crystal	symmetry	case	experiment	functional	remark	result
tetragonal InAlP$_{2}$	P$\bar{4}$m2	-	In0.5Al0.5P (zincblende random alloy, F-43m): smallest direct gap = 2.6 eV (film, low-temperature optical absorption)	BEEF-vdW	-	calculated band-gap energy 1.6 eV
half-Heusler ZrNiGe	-	(001) biaxial strain, ε = -1.5%	-	evGW0@r2SCAN	-	calculated band-gap energy 1.3 eV
rhombohedral NaBiSSe	R3m	-	-	MS2	doubtful: it includes the strain energy of another functional's geometry	formation energy per atom -0.8 eV per atom
rhombohedral ScGaF$_{6}$	R$\bar{3}$	-	-	PET-MAD-S 1.6 (machine-learned potential)	-	bulk modulus B$_{0}$ 23 GPa